Simulation summary

HSE12s run on AgAl7 (Pmmm) finished: computed bandgap = 0.0 eV
evGW0@r2SCAN run on Cu4SnSiS6 (Cm) finished: computed bandgap = 0.9 eV; vs expt.: Cu2Sn0.5Si0.5S3 (alloy, Cc): band gap = 1.4 eV